PET-MAD-S 1.6 (machine-learned potential) gives Au4V2O7 (P-3m1, No. 164) (remark: without LO-TO splitting) a highest zone-center phonon of 939 cm⁻¹. GFN1-xTB (tight binding) gives ordered AlP0.875As0.125 (Cm, No. 8) (remark: without LO-TO splitting) a highest zone-center phonon of 389 cm⁻¹. DFT-PBEsol gives 4H-SiC ((0001) plane strained biaxially by -1.2%) (remark: without LO-TO splitting) a highest zone-center phonon of 918 cm⁻¹. Experimentally, unstrained SiC (3-layer polytype, F-43m) has a highest zone-centre phonon of 795 cm⁻¹ (Raman). optB88-vdW gives B2 CdAg (remark: without LO-TO splitting) a highest zone-center phonon of 118 cm⁻¹. SevenNet-l3i5 (machine-learned potential) gives In5BN6 (Cm, No. 8) (remark: without LO-TO splitting) a highest zone-center phonon of 752 cm⁻¹. vdW-DF-cx gives K2PdC2 (P-3m1, No. 164) (remark: without LO-TO splitting) a highest zone-center phonon of 1813 cm⁻¹. In the lab, it shows a highest zone-centre phonon of 1850 cm⁻¹ (powder, Raman). SevenNet-l3i5 (machine-learned potential) gives ordered Sn0.25Si0.75C (Amm2, No. 38) (-1.6% axial strain in the [100] direction) (remark: without LO-TO splitting) a highest zone-center phonon of 810 cm⁻¹. DFT-PBE predicts that ScSe (Fm-3m, No. 225) (in the ScS lattice) (remark: without LO-TO splitting) has a highest zone-center phonon of 302 cm⁻¹. DFT (LDA) gives Al3PAs2 (Imm2, No. 44) (remark: without LO-TO splitting) a highest zone-center phonon of 425 cm⁻¹. DFT-PBEsol predicts that ordered Al0.5In0.5GaO3 (P-3m1, No. 164) (remark: without LO-TO splitting) has a highest zone-center phonon of 677 cm⁻¹. PET-MAD-S 1.6 (machine-learned potential) predicts that ordered Sn0.5Ge0.5Se0.25Te0.75 (Cm, No. 8) (remark: without LO-TO splitting) has a highest zone-center phonon of 161 cm⁻¹. DFT-PBEsol gives hcp Pd (P63/mmc) (-2% biaxial strain in the (10-10) plane) (remark: without LO-TO splitting) a highest zone-center phonon of 236 cm⁻¹. DFT-PBEsol gives Sc2YAlN4 (P4/mmm, No. 123) (remark: without LO-TO splitting) a highest zone-center phonon of 775 cm⁻¹. DFT-PBEsol gives Ta2WC3 (Cmcm, No. 63) (remark: without LO-TO splitting) a highest zone-center phonon of 665 cm⁻¹. SevenNet-l3i5+D3(BJ) (machine-learned potential) predicts that In2AlN3 (Imm2, No. 44) (-2.4% axial strain in the [001] direction) (remark: without LO-TO splitting) has a highest zone-center phonon of 681 cm⁻¹. PET-OMat-S (machine-learned potential) predicts that RuO2 (P42/mnm) (at 6 GPa) (remark: without LO-TO splitting) has a highest zone-center phonon of 707 cm⁻¹. As measured, RuO2 (rutile, P42/mnm) at ambient pressure has a highest zone-centre phonon of 715 cm⁻¹ (B2g, highest of Raman-active modes only, Raman scattering). DFT-PBE gives 4H-ZnS (remark: without LO-TO splitting) a highest zone-center phonon of 324 cm⁻¹. In experiments on ZnS (F-43m), the highest zone-centre phonon is 277 cm⁻¹ (Raman scattering at room temperature). DFT-PBE gives rock-salt VN (Fm-3m) (remark: without LO-TO splitting) a highest zone-center phonon of 359 cm⁻¹. revPBE gives alpha-GeTe (remark: without LO-TO splitting) a highest zone-center phonon of 165 cm⁻¹. Experimentally, it has a highest zone-centre phonon of 122 cm⁻¹ (rhombohedral, A1 mode, Raman). SevenNet-l3i5 (machine-learned potential) gives SiZrO4 (I-4m2) (-3.6% biaxial strain in the (001) plane, other dimensions held) (remark: without LO-TO splitting) a highest zone-center phonon of 849 cm⁻¹. In experiments on unstrained SiZrO4 (zircon, tetragonal, I41/amd), the highest zone-centre phonon is 1008 cm⁻¹ (Raman spectroscopy). optB88-vdW predicts that alpha-MoSi2 (remark: without LO-TO splitting) has a highest zone-center phonon of 413 cm⁻¹. In experiments on MoSi2 (I4/mmm), the highest zone-centre phonon is 440 cm⁻¹ (Raman scattering). DFT-r2SCAN predicts that vacancy-ordered double perovskite Rb2SnCl6 (remark: without LO-TO splitting) has a highest zone-center phonon of 308 cm⁻¹. In experiments on it, the highest zone-centre phonon is 318 cm⁻¹ (at room temperature, by Raman spectroscopy, on small crystals). optB88-vdW gives ordered WSe0.5Te1.5 (P3m1, No. 156) ((0001) plane strained biaxially by +3.6%) (remark: without LO-TO splitting) a highest zone-center phonon of 247 cm⁻¹. DFT-PBE gives ordered Sc0.5In0.5N (P4/mmm, No. 123) (at 4.5 gigapascals) (remark: without LO-TO splitting) a highest zone-center phonon of 511 cm⁻¹. MACE-MPA-0 (machine-learned potential) gives InAlO3 (R3c, No. 161) (remark: without LO-TO splitting) a highest zone-center phonon of 650 cm⁻¹. DFT-PBEsol predicts that TaZn2 (Fd-3m) (remark: without LO-TO splitting) has a highest zone-center phonon of 346 cm⁻¹. PET-OMat-S (machine-learned potential) predicts that MnCoB (Pnma, No. 62) (remark: not the ground state; without LO-TO splitting) has a highest zone-center phonon of 588 cm⁻¹. RPBE predicts that fluorite-type PtAl2 (Fm-3m) (+1% biaxial strain in the (001) plane) (remark: without LO-TO splitting) has a highest zone-center phonon of 291 cm⁻¹. SevenNet-0 (machine-learned potential) predicts that alpha-CsPbCl3 ((001) plane strained biaxially by +1.6%) (remark: without LO-TO splitting) has a highest zone-center phonon of 107 cm⁻¹. DFT-PBE predicts that a two-dimensional crystal of WSSe (+2% in-plane biaxial strain) (remark: without LO-TO splitting) has a highest zone-center phonon of 402 cm⁻¹. SevenNet-0 (machine-learned potential) gives Li6CaCl8 (Fm-3m, No. 225) (remark: without LO-TO splitting) a highest zone-center phonon of 339 cm⁻¹. DFT-r2SCAN predicts that ordered AlP0.5As0.5 (P3m1, No. 156) (+1.5% axial strain in the [11-20] direction) (remark: without LO-TO splitting) has a highest zone-center phonon of 467 cm⁻¹.